Computed values

Task: estimate the HSE06+D3(BJ) result for In3Ga3SSe5 (Cm).
Answer: theoretical minimum vertical band gap 1.520 eV

Task: estimate the HSE06 result for Y2OSeF2 (R-3m).
Answer: theoretical minimum vertical band gap 3.851 eV

Q: What does HSEsol give for GaAl2N3 (Imm2)?
A: The theoretical minimum vertical band gap is 4.548 eV.
In the lab, GaAl2N3 (alloy, P63mc) shows a band gap of 4.87 eV (film, optical transmittance and reflectance).

Task: estimate the LDA result for PdTl2F6 (Fm-3m, #225) (-0.75% uniaxial strain along [110]).
Answer: theoretical minimum vertical band gap 1.234 eV

Task: estimate the PBEsol+U+D3(BJ)-ATM result for VAsO5 (P4/nmm, #129).
Answer: theoretical minimum vertical band gap 2.263 eV

Q: What does HSE06 give for CaSn2Te3 (P-3m1, #164)?
A: The theoretical minimum vertical band gap is 0.960 eV.

Task: estimate the HSE06 result for BaW2S6 (C2/m, #12).
Answer: theoretical minimum vertical band gap 1.573 eV

Task: estimate the PBEsol result for ReAlGe (P4/nmm, #129) (on the lattice of ReAlSi) (remark: doubtful: the gap is so narrow that the bands may be crossed or inverted).
Answer: theoretical minimum vertical band gap 0.891 eV

Q: What does r²SCAN give for Cu2CdSiSe2Te2 (C2, #5)?
A: The theoretical minimum vertical band gap is 0.703 eV.

Q: What does HSE06 give for SnPb2SiO8 (Immm) (on the lattice of SnGe2SiO8)?
A: The theoretical minimum vertical band gap is 3.866 eV.

Q: What does HSE06 give for Pb3SnTe4 (C2/m, #12)?
A: The theoretical minimum vertical band gap is 0.877 eV.

Q: What does r2SCANh give for Cd4SSe2Te (R3m, #160) (on the lattice of Hg4SSe2Te)?
A: The theoretical minimum vertical band gap is 0.886 eV.

Task: estimate the B3PW91 result for CaMg2P2 (P-3m1, #164).
Answer: theoretical minimum vertical band gap 3.574 eV

Q: What does HSE06 give for tetragonal SiS2 (I-42d, #122)?
A: The theoretical minimum vertical band gap is 4.347 eV.

Task: estimate the LDA result for Rb2K2HgP2 (R-3m, #166).
Answer: theoretical minimum vertical band gap 0.754 eV

Q: What does HSE06 give for CsRb2Ir3O6 (Cm)?
A: The theoretical minimum vertical band gap is 3.614 eV.

Task: estimate the LDA+SOC result for WSTe (P-3m1, #164) (+1.6% biaxial strain in the (0001) plane).
Answer: theoretical minimum vertical band gap 1.086 eV

Task: estimate the MGGAC result for gamma-Ge3N4 (Fd-3m).
Answer: theoretical minimum vertical band gap 3.097 eV

Task: estimate the vdW-DF-cx result for AlB2N3 (Cm, #8).
Answer: theoretical minimum vertical band gap 3.151 eV

Q: What does HISS give for Na2HgSiS4 (I-42m, #121) (-3% uniaxial strain along [110])?
A: The theoretical minimum vertical band gap is 3.420 eV, the total energy per atom referenced to zero strain is 4.951 meV per atom and the uniaxial stress (tension positive) is -2.228 GPa.

Task: estimate the r²SCAN result for ScZn2SbO6 (R3) (+3.6% uniaxial strain along [0001]).
Answer: theoretical minimum vertical band gap 3.181 eV

Q: What does M06-SX give for Ca2TiO4 (I4/mmm, #139) (on the lattice of Ca2SiO4)?
A: The theoretical minimum vertical band gap is 4.615 eV.

Q: What does mTASK give for ScSbO4 (P2_1/c, #14)?
A: The theoretical minimum vertical band gap is 3.948 eV.

Task: estimate the LDA result for TiSiC2 (P63mc).
Answer: theoretical minimum vertical band gap 0.982 eV

Q: What does r²SCAN give for orthorhombic LaScO3 (+2.4% uniaxial strain along [010])?
A: The theoretical minimum vertical band gap is 4.495 eV.
In the lab, unstrained LaScO3 (Pnma) shows a band gap of 6.0 eV (onset of optical conductivity).

Task: estimate the HISS result for Sc3In2YN6 (P-3m1, #164).
Answer: theoretical minimum vertical band gap 3.095 eV

Q: What does HISS give for RbBrF2 (R-3m, #166) (-0.75% biaxial strain in the (0001) plane)?
A: The theoretical minimum vertical band gap is 5.554 eV.

Task: estimate the HSE06 result for Rb2CsKAg4S4 (C2/m) (+2% biaxial strain in the (100) plane, other dimensions held).
Answer: theoretical minimum vertical band gap 1.319 eV, total energy per atom referenced to zero strain 7.170 meV per atom and half-trace of the in-plane stress tensor (compression negative) 1.965 GPa

Task: estimate the HSE06 result for CaAgAs (F-43m) (remark: doubtful: the gap is so narrow that the bands may be crossed or inverted).
Answer: theoretical minimum vertical band gap 0.103 eV

Task: estimate the LDA result for SiO2 (Cc, #9).
Answer: theoretical minimum vertical band gap 5.541 eV
Measurements on SiO2 (P42/mnm) find an optical gap of 8.75 eV (single crystal, 290 K, optical absorption threshold).

Q: What does CAM-B3LYP give for HfSnS4 (P-3m1) (+1.5% biaxial strain in the (0001) plane)?
A: The theoretical minimum vertical band gap is 5.479 eV.

Q: What does HSE06 give for GeSiO4 (Cmmm) (+4.5% shear strain between [001] and [100])?
A: The theoretical minimum vertical band gap is 5.242 eV.